Calculated properties

CaCu$_{2}$O$_{4}$ in I4$_{1}$/a, -3% biaxial strain in the (001) plane
functional: r2SCAN meta-GGA
calculated electronic band gap: 0.88 eV

NaAlAsI in Fmmm, -1% biaxial strain in the (010) plane
functional: DFT (PBEsol)
calculated electronic band gap: 1.13 eV

B1 CaS, at 6 GPa
functional: r2SCAN meta-GGA
calculated electronic band gap: 2.60 eV
measured: CaS (Fm-3m) at ambient pressure: band gap = 4.41 eV

K$_{2}$PbSiTe$_{4}$ in C2/m, +1.5% biaxial strain in the (001) plane, other dimensions held
functional: DFT (PBE)
calculated electronic band gap: 0.00 eV

Sc2TaNbO8 in P1
functional: DFT (PBEsol)
conduction-band effective mass: 2.76 mₑ

CaGa$_{2}$ in P6$_{3}$/mmc
functional: DFT (PBE)
unit-cell edge length a: 4.520 angstrom
c-axis lattice parameter: 7.379 angstrom
D$_{calc}$: 4.567 g/cm3
average nearest-neighbor distance: 2.799 angstrom
distance from calcium to the closest atom in its first coordination shell: 3.021 angstrom
largest Ca–ligand distance in the first coordination shell: 3.690 angstrom
measured: a = 4.471, c = 7.392 Å (Guinier powder XRD)

SnGeSi in P3m1
functional: r2SCAN meta-GGA
unit-cell edge length a: 4.171 angstrom
c-axis lattice parameter: 10.25 angstrom
D$_{calc}$: 4.719 g/cm3
average nearest-neighbor distance: 2.528 angstrom
distance from germanium to the closest atom in its first coordination shell: 2.458 angstrom
largest Ge–ligand distance in the first coordination shell: 2.592 angstrom

SnMgSe$_{2}$ in P4mm, at 3 GPa
functional: PBE+D3(BJ)
atomic volume: 22.9 Å³/atom